KIn(C2O4)2·4H2O (I41/a): theory against experiment

Volume: calculated: r2SCAN+rVV10 10.23 Å³/atom | measured: 10.54 Å³/atom (diffraction)